Simulation summary

## LiGdS2 (R-3m, no. 166)
DFT-PBEsol results
net magnetic moment: 1.8 μB per atom

## Co2B (I4/mcm, no. 140), pressurized to 7.5 GPa
DFT-PBEsol results
net magnetic moment: 0.6 μB per atom
lab value: Co2B (I4/mcm): net moment 0.54 μB/atom (at a low temperature, by magnetometry, on a single crystal)

## Cu2DyLaSi2 (P-3m1, no. 164)
r2SCAN+SOC results
net magnetic moment: 0.8 μB per atom

## MnMgSi (P4/nmm, no. 129), +2.4% [001] uniaxial strain
DFT (LDA) results
net magnetic moment: 0.6 μB per atom

## InNi6Mn (P4/mmm, no. 123)
hybrid DFT (HSE06) results
net magnetic moment: 0.9 μB per atom

## Pt4NiCu3 (P4/mmm), +3% uniaxial strain along [100], other dimensions held
hybrid DFT (HSE06) results
net magnetic moment: 0.2 μB per atom

## Al3AuPr (I4mm, no. 107)
LDA+U results
net magnetic moment: 0.5 μB per atom

## NiGeO3 (R32, no. 155)
hybrid DFT (HSE06) results
net magnetic moment: 0.4 μB per atom